{"formula": "BCl3_ads on molybdenum (111)", "xc": "rev-vdW-DF2", "ΔE_ZPE upon adsorption [eV]": -0.03, "Bader charge on the adsorbate (net) [e]": -0.98, "ΔΦ (after minus before adsorption) at one adsorbate per 1.2 nm² [eV]": 0.15, "highest unscaled harmonic adsorbate frequency ω_max [cm^-1]": 522}
{"formula": "Σ59 (553)[1-10] symmetric tilt grain boundary in rock-salt HfN", "xc": "LAK + Landauer transport", "remark": "the same calculation in r2SCAN missed its lab check on pure metals' clean boundaries; a lower structure may exist; may depend on the cell's size", "resistance–area product (RA) [fΩ m²]": 3.82, "average probability of electron reflection [%]": 81.7, "Landauer G/A [×10¹⁵ S/m²]": 0.2136}
{"formula": "In-Ga-O in the amorphous phase (In:Ga at. ratio 2:1)", "case": "O atom (bonded to 3 In and 1 Ga; 2.74 Å from the defect) at interstitial H (charge -1; as H on metal; nearest metals In at 1.8 Å, In at 2.2 Å, In at 2.5 Å, In at 3.0 Å and In at 3.2 Å)", "xc": "r2SCAN", "remark": "such values missed their lab check; a learned potential made the glass; usually not the lowest form at this charge; includes a lasting rearrangement of the glass", "C_Q(¹⁷O) [MHz]": 2.10, "EFG tensor asymmetry": 0.82}
{"formula": "reaction Ru(chd)* → Ru* + chd* on Ru(10-11)", "case": "chd: 1,3-cyclohexadiene", "xc": "RPBE//rev-vdW-DF2", "remark": "DFT didn't follow the whole path", "forward activation barrier from the adsorbed reactant [eV]": 1.32}
{"formula": "amorphous phase of In-Ga-Zn-O with 1:3:6 cation stoichiometry", "case": "O atom (neighbours Ga at 1.85 Å (which has 3 O), Ga at 1.86 Å (4 O), Zn at 2.08 Å (4 O); 2.98 Å from the defect) at an O vacancy (charge +1; the missing O was bonded to 2 Ga and 2 Zn; nearest metals Ga at 1.9 Å, Zn at 2.4 Å, Zn at 2.4 Å, Ga at 2.7 Å and Ga at 3.5 Å)", "xc": "HSE06 on r2SCAN geometries", "remark": "a learned potential made the glass; this form is never the stable one in HSE06", "integrated s spin density within the atom's PAW sphere [electrons]": 0.006, "atomic p spin population (PAW sphere) [electrons]": 0.058}
{"formula": "fluorinated m-ZrO2(-111) with 18.0 F/nm²", "case": "reaction Zr(OCH3)3* + F* → Zr vacancy + ZrF(OCH3)3(g) at a top Zr atom (originally bonded to already come out onto the surface, 6.4 Å from its site, and has 6 F), in a rebuilt form of the surface, 1.33 nm² cell", "xc": "ωB97M-V//r2SCAN+rVV10", "remark": "not checked against measurements; includes a rearrangement of the surface; the surface has many rebuilt forms, and lower ones may exist; the surface is metastable, as it has a lower form", "E_des of the etch product [eV]": 3.67}
{"formula": "TiN(001)/amorphous HfO2/TiN(001) with an excess of 5.2 O atoms nm⁻²", "case": "N atom (bonded to 5 Ti at 2.10 to 2.20 Å and 1 Hf at 2.66 Å; in the electrode's outer plane) in a stack", "xc": "r2SCAN ΔSCF", "remark": "atoms' shifts narrowly missed their lab check; one small model of the interface; the stack has a lower, rebuilt form", "N 1s core-level binding energy referenced to E_F and calibrated against one experimental peak [eV]": 396.58, "N 1s BE shift vs. the electrode-interior average [eV]": -0.70}
{"formula": "β-Si3N4(0001) surface terminated with 6.0 NH2 and 6.0 NH per nm²", "case": "band of the antisymmetric C-H stretch of CH3 bonded to N (the 2nd highest in wavenumber of 3 such; one mode per cell) at the reacting site after the step N-H* + HfCp(NMe2)3 → N-Hf(C5H5)(NMe2)2* + HNMe2, 1.5 nm² cell", "xc": "rev-vdW-DF2", "remark": "such values missed their lab check in r2SCAN+rVV10; the product may have lower forms", "harmonic frequency [cm^-1]": 2983}
{"formula": "Al-site Ru in the Σ5 (310)/[001] symmetric tilt GB of NiAl with the CsCl structure", "case": "3.86 solute atoms per nm²", "xc": "r2SCAN + Landauer transport", "remark": "this method missed its lab check on pure metals' clean boundaries; the solute changed the boundary's structure; may not be converged", "ΔRA relative to the clean boundary [fΩ m²]": 0.294, "resistance–area product (RA) [fΩ m²]": 0.869, "average probability of electron reflection [%]": 46.5, "Landauer G/A [×10¹⁵ S/m²]": 0.5352}
{"formula": "a-TiO2 (4.1 OH/nm²)", "case": "reaction [C6H5N]H* + Hf(NMe2)4 → [C6H5N]Hf(NMe2)3* + HNMe2 (Hf(NMe2)4 = tetrakis(dimethylamido)hafnium) at a full inhibitor layer of aniline (bound by aniline + OH* → C6H6N* + H2O; 2.7 per nm²), less one molecule per cell,, 1.46 nm² cell, gas at 10 Pa", "xc": "transition-state theory on HSE06-D3(BJ)//r2SCAN+rVV10", "remark": "not checked against measurements; one patch of a glass that a learned potential made; with estimated vibrations", "log10(k/s⁻¹) from the adsorbed state at 250 °C": -2.4}
{"formula": "amorphous Al2O3 with 7.2 OH per nm²", "case": "reaction O-H* + Ru(EtCp)(dmpd) → O-Ru(dmpd)* + EtCpH (Ru(EtCp)(dmpd) = (2,4-dimethylpentadienyl)(ethylcyclopentadienyl)ruthenium), 1.11 nm² cell, gas at 10 Pa", "xc": "transition-state theory on optB88-vdW//r2SCAN+rVV10", "remark": "r2SCAN+rVV10 missed its lab check on sticking probabilities; crowded by its periodic images; one patch of a glass that a learned potential made; the slab has a lower form; with estimated vibrations", "log10 of the net rate per site in s⁻¹ at 150 °C, ignoring competing reactions": -15.6, "log10 of the net rate per site in s⁻¹ at 250 °C, ignoring competing reactions": -11.4, "log10 of the net rate per site in s⁻¹ at 350 °C, ignoring competing reactions": -9.6, "log10 of the net rate per site in s⁻¹ at 450 °C, ignoring competing reactions": -8.2}
{"formula": "scandium and niobium co-doped ZrO2, monoclinic P21/c polymorph, 12.5% and 12.5% of cation sites respectively", "case": "stress-free, one quasi-random Zr24Sc4Nb4O64 cell", "xc": "r2SCAN+rVV10", "mean net Bader charge of Sc [e]": 2.12, "mean net Bader charge of Zr [e]": 2.68, "mean net Bader charge of Nb [e]": 2.88, "mean net Bader charge of O [e]": -1.32}
{"formula": "pristine (-111) facet of m-HfO2", "case": "surface Hf atom (bonded to 6 O, and to Cl of the adsorbate; 0.9 Å below the adsorbate-free surface's top heavy atom) beside the adsorbed product of the step SiMe3Cl → SiMe3* + Cl*, coverage 0.76 per nm²", "xc": "r2SCAN ΔSCF on r2SCAN+rVV10 geometries", "remark": "its lab check passed, but had no case like this; the product may have lower forms; less sure for a transition metal in a compound", "Hf 4f7/2 relative binding energy (substrate line set to zero) [eV]": 0.18, "initial-state component of the Hf 4f7/2 binding energy shift with respect to the substrate line [eV]": 0.14, "Hf 4f7/2 final-state shift vs. the substrate line [eV]": 0.04}
{"formula": "dissociation of adsorbed CH3CH(CH2)OH into adsorbed CH3CH(CH)OH and H on Co(0001)", "xc": "RPBE//rev-vdW-DF2", "remark": "not checked against measurements", "surface reaction energy ΔE, each adsorbate in its own cell [eV]": -0.02}
{"formula": "(110) face of silicon in which every outermost atom carries one hydrogen atom", "case": "SiH3Cl adsorbed, 1.25 nm² cell", "xc": "optB88-vdW//r2SCAN+rVV10", "remark": "not checked against measurements", "molecular adsorption energy (negative if bound) [eV]": -0.29}
{"formula": "the gas-phase reaction Mo(CO)5 + HOSiH2OSiH2OH → MoH(OSiH2OSiH2OH)(CO)5", "case": "second reactant: a molecular model of a pair of neighbouring silanols; surface modeled: silica", "xc": "ωB97X-D3(BJ)", "remark": "the product's new H bridges the metal and a ligand's carbon", "H–O distance in the product (broken bond) [angstrom]": 2.59, "H–O Mayer bond order in the product (broken bond)": 0.00, "r(Mo–H) for the bond formed in the product [angstrom]": 1.79, "Mayer bond index for the Mo-H bond formed in the product": 0.50, "r(Mo–O) for the bond formed in the product [angstrom]": 2.07, "Mayer bond index for the Mo-O bond formed in the product": 0.61}
{"formula": "thermal ALD of Rh on Rh(111) from [RhCl(CO)2]2, then O2", "case": "doses: 10 Pa for 2 s then 100 Pa for 10 s, with 5 s purges", "xc": "a mean-field microkinetic model on rev-vdW-DF2 (worse than guessing on published processes)", "remark": "this model missed its lab check; the model has no sink for the precursor's carbon, so any that stays limits growth; the film may be impure; by-products leave only because the model's crowding weakens their binding; near this end, growth may be false, as it's under a layer whose volatility is assumed", "lowest deposition temperature within the ALD window, scanned from 50 to 400 °C [°C]": 225}
{"formula": "full-Heusler LiIrGa2", "xc": "PBEsol", "remark": "not checked against measurements", "electron-phonon coupling constant λ": 0.804, "transport electron-phonon coupling constant λ_tr": 0.800, "logarithmically averaged phonon energy ħω_log [meV]": 9.12, "measured": "electron–phonon coupling constant = 0.57 (polycrystal, by McMillan's formula, inverted McMillan formula from Tc and the Debye temperature)"}
{"formula": "reaction CCHCH2CHCCH2CH2CHO* + O* → CCHCH2CHCCH2CH2CO* + OH* on the Ir(111) surface", "xc": "rev-vdW-DF2", "remark": "not checked against measurements", "surface reaction energy ΔE, each adsorbate in its own cell [eV]": -0.53}
{"formula": "titanium", "sg": "P63/mmc, #194", "case": "alternating A- and B-type close-packed steps on the (0001) surface, unreconstructed, one layer high, from the vicinal (01-16) surface with terraces 7.5 Å wide, mean of two alternating steps, mean over the Ti atoms with 7 neighbours within 3.41 Å", "xc": "PBEsol", "outward relaxation perpendicular to the vicinal surface relative to the bulk-terminated position [angstrom]": -0.20, "average bond length change relative to bulk [%]": -2.8, "mean energy of the filled d states (E_F set to zero) [eV]": -0.99}
{"formula": "bare Cu(111)", "case": "reaction C2H5O* → C2H4O + H* at a full inhibitor layer of ethanol (bound by EtOH → C2H5O* + ½ H2; 4.7 per nm²), 1.48 nm² cell", "xc": "rev-vdW-DF2//r2SCAN+rVV10", "remark": "r2SCAN+rVV10 missed its lab check on layers' densities and losses", "barrier height [eV]": 1.02, "energy of reaction to the adsorbed products [eV]": 0.66, "ΔE_rxn to the separated products [eV]": 0.93, "gaseous product desorption energy [eV]": 0.26}
{"formula": "In dangling bond (backed by two As and one O) with added H near the interface of HfO2 on In-terminated InAs(001)", "case": "0.2 Å into the InAs from interface 1, the upper cation-terminated (001) face of InAs against HfO2", "xc": "r2SCAN", "remark": "one site in one model; a lower structure may be missing; not checked against measurements", "reaction energy ΔE of passivation by atom exchange with H2 molecules, for a Fermi level in the middle of the InAs band gap (ΔE < 0 if exothermic) [eV]": 0.43}
{"formula": "IGZO", "sg": "P2/m, #10", "case": "nearest-neighbor F_O–N_O pair, Ga and Zn ordered in rows, charge +1, spin 1/2, on the O site with 2 Ga and 2 Zn at a mean 2.03 Å and the O site with 3 In and 1 Zn at a mean 2.12 Å, about Cs symmetry, nucleus: O with 2 Ga at 1.88 to 2.21 Å and 2 Zn at 1.96 to 1.98 Å, 2.79 Å from the atom with the most spin, mean of 2 alike", "xc": "HSE06", "oxygen-17 hyperfine interaction tensor eigenvalue closest to zero [MHz]": -8.32, "oxygen-17 hyperfine interaction tensor eigenvalue with the middle absolute value [MHz]": -8.50, "largest-magnitude principal value of the ¹⁷O hyperfine tensor [MHz]": -25.8, "core correction A_1c to the ¹⁷O Fermi-contact hyperfine coupling [MHz]": 4.46}
{"formula": "amorphous Ga2O3", "case": "O atom (bonded to 3 Ga; to 4 Ga without the defect; 3.66 Å from the defect) at an O vacancy (charge +2; the missing O was bonded to 2 Ga; nearest metals Ga at 2.4 Å, Ga at 2.7 Å, Ga at 3.0 Å, Ga at 3.3 Å and Ga at 3.5 Å)", "xc": "r2SCAN", "remark": "not checked against measurements; a learned potential made the glass; without the cell's charged background, about 0.2 eV higher per unit of positive charge; with the core hole its sign may differ", "initial-state O 1s core-level binding energy shift relative to the O average in the defect-free film [eV]": 0.03, "O 1s BE shift (initial state only, same atom, defective minus pristine) [eV]": -0.17}
{"formula": "fragmentation of surface-bound SiN into adsorbed N and Si atoms on the Ni-terminated (100) facet of δ-Ni2Si (Miller indices for b < a < c)", "xc": "r2SCAN+rVV10//rev-vdW-DF2", "remark": "not checked against measurements; the surface itself rearranges", "surface reaction energy ΔE, each adsorbate in its own cell [eV]": 0.45}
{"formula": "amorphous In-Ga-Zn oxide (In:Ga:Zn = 1:1:2)", "case": "hydroxyl's O at an O vacancy holding two H (charge +2)", "xc": "HSE06 ΔSCF on r2SCAN geometries", "remark": "a learned potential made the glass; some sites include a lasting rearrangement of the glass", "O 1s ΔBE spread (1σ over 5 sites) [eV]": 0.32}
{"formula": "tetragonal (P42/nmc) ZrO2 with Ba on 3.12% of the cation sites and compensating vacancies on 1.56% of the O sites", "case": "clamped to the polar phase's (001) plane at 0% biaxial strain, in its own lowest orientation, one quasi-random Zr31BaO63 cell", "xc": "HSE06 on r2SCAN+rVV10 geometries", "remark": "the same calculation in r2SCAN+rVV10 missed its lab check", "energy relative to the polar orthorhombic Pca2_1 film [meV per formula unit]": 33.6}
{"formula": "bare WC(0001), ending in W", "case": "reaction MoOCl4 → MoOCl3* + Cl*, 0.88 nm² cell", "xc": "optB88-vdW//r2SCAN+rVV10", "remark": "not checked against measurements", "ΔE_r for forming the adsorbed products from the non-interacting reactants [eV]": -5.93}
{"formula": "Ga-Zn-O in the amorphous phase (Ga:Zn at. ratio 2:1)", "case": "O atom (bonded to 2 Ga and 1 Zn; 3.40 Å from the defect) at an O vacancy holding one H (charge -1; as H on metal; the missing O was bonded to 2 Ga and 1 Zn; nearest metals Ga at 1.3 Å, Ga at 2.0 Å, Zn at 2.1 Å, Ga at 3.1 Å and Ga at 3.3 Å)", "xc": "LAK on r2SCAN geometries", "remark": "such values missed their lab check; a learned potential made the glass; metals trap two of the electrons, and in HSE06 such forms are almost never as stable as charge +1", "C_Q(¹⁷O) [MHz]": 4.88}
{"formula": "H/β-Mo2N(001) (single adatom, clean surface)", "xc": "transition-state theory on r2SCAN+rVV10 with rev-vdW-DF2's prefactor", "remark": "this method missed its lab check on barriers; the slab's magnetism may be an artefact", "single-path hopping rate in the most favorable direction at 25 °C [s⁻¹]": 3.6e+08, "single-path hopping rate in the most favorable direction at 100 °C [s⁻¹]": 3.2e+09, "single-path hopping rate in the most favorable direction at 250 °C [s⁻¹]": 3.9e+10, "single-path hopping rate in the most favorable direction at 400 °C [s⁻¹]": 1.6e+11}
{"formula": "rutile TiO2", "case": "(110) film strained 25% of the way to the lattice of SnO2, space group Ima2", "xc": "PBEsol", "remark": "not checked against measurements", "E(strained) − E(stress-free) [meV per formula unit]": 25.6, "mean in-plane stress σ_∥ (tension positive) [GPa]": 6.7, "imposed in-plane lattice strain via the basal cell edge (+ = tensile) [%]": 0.96, "in-plane strain ε_c imposed through lattice constant c (tensile > 0) [%]": 2.32}
{"formula": "gas-phase dissociative ionization e⁻ + AlMe2(iPr) → AlMe(iPr)⁺ + CH3 + 2 e⁻", "xc": "B2GP-PLYP-D3(BJ)//ωB97X-D3(BJ)", "remark": "not checked against measurements", "0 K thermochemical limit for the reaction [eV]": 9.43}